Computed values

With RPBE, we obtain for IrCo2Cu2Al10 (P4mm) (+3% biaxial strain in the (001) plane) a calculated band gap of 0.0 eV.
With PBE, we obtain for tetragonal KNbO3 (under uniaxial strain of -1% in the [100] direction) a calculated band gap of 1.6 eV.
With GW (G0W0 from PBE), we obtain for RbInS2 (I-42d) a calculated band gap of 3.2 eV.
Calculations on monoclinic ordered Sn0.5Ge2.5N4 (Pm, no. 6) (+3.6% shear deformation between [001] and [010]) with PBEsol yield a calculated band gap of 1.6 eV.
With HSE06, we obtain for cubic perovskite CsCdF3 a calculated band gap of 5.4 eV.
Calculations on monoclinic ordered In0.75Al0.25As (Cm, no. 8) with PBE yield a calculated band gap of 0.0 eV.
In the lab, MgGeO3 (Pbca) shows an optical gap of 5.68 eV (polycrystal, 295 K, diffuse reflectance). Calculations on ilmenite-type MgGeO3 (R-3, no. 148) with PBE0@PBE yield a calculated band gap of 6.5 eV.
Calculations on cubic Ca2AuN (Fm-3m, no. 225) with GW (G0W0 from PBE) yield a calculated band gap of 0.5 eV.
Calculations on In2GaBN4 (Pm) with PBEsol yield a calculated band gap of 0.7 eV.
Calculations on trigonal ordered MoS0.5Se1.5 (P3m1, no. 156) (biaxial ε∥ = -0.75%, (0001) plane) with GW (G0W0 from PBE) yield a calculated band gap of 1.0 eV.
Measurements on LaMg2 (Fd-3m) find a band gap of 0 eV (C15, a metal, no gap). With rSCAN, we obtain for cubic Laves phase LaMg2 a calculated band gap of 0.0 eV.
With HSE03, we obtain for tetragonal ordered Ga0.5Al0.5N (P4/mmm, no. 123) a calculated band gap of 2.3 eV.
Calculations on a sheet of SnGe3Se4 (+1.6% biaxial strain in its plane) with PBE yield a calculated band gap of 1.3 eV.
Calculations on trigonal ordered Cd0.5Zn0.5S (P3m1, no. 156) (under uniaxial strain of -1% in the [0001] direction) with HSE06@PBE yield a calculated band gap of 2.5 eV.
Calculations on WCrO6 (Pm) with LDA yield a calculated band gap of 1.8 eV.
Calculations on trigonal PbHgS2 (P3m1, no. 156) with BLYP yield a calculated band gap of 0.7 eV.
Calculations on In3GaAl2N6 (P3m1) (-3% uniaxial strain along [0001]) with r2SCAN yield a calculated band gap of 0.7 eV.
Calculations on hexagonal Y2OTe2 (P-6m2, no. 187) (under uniaxial strain of +1% in the [0001] direction) with mBJ yield a calculated band gap of 1.2 eV.
When CuTaS3 (Pnma) is measured, the optical gap is 1.0 eV (roughly, at an unstated temperature, by diffuse reflectance, on a powder). Calculations on orthorhombic CuTaS3 (Pnma, no. 62) (under uniaxial strain of -1.5% in the [001] direction) with GLLB-SC yield a calculated band gap of 0.9 eV.
Calculations on Al3PAsSb (P3m1) with r2SCAN yield a calculated band gap of 0.8 eV.
Calculations on orthorhombic CSiO4 (C222_1, no. 20) with r2SCAN yield a calculated band gap of 7.4 eV.
Experiment gives unstrained TiSi (Pnma) a band gap of 0 eV (metallic, no gap). Calculations on FeB-type TiSi (+3% uniaxial deformation along [100], cell otherwise fixed) with LDA yield a calculated band gap of 0.0 eV.
Calculations on orthorhombic AuO2 (Fmmm, no. 69) (biaxial ε∥ = -1.5%, (001) plane) with rev-vdW-DF2 yield a calculated band gap of 0.0 eV.
Experimentally, unstrained Ba2ZrTiO6 (alloy, Pm-3m) has a band gap of 3.3 eV (diffuse reflectance). With revTPSS, we obtain for tetragonal Ba2ZrTiO6 (P4/mmm, no. 123) (+3% uniaxial deformation along [110], cell otherwise fixed) a calculated band gap of 1.8 eV.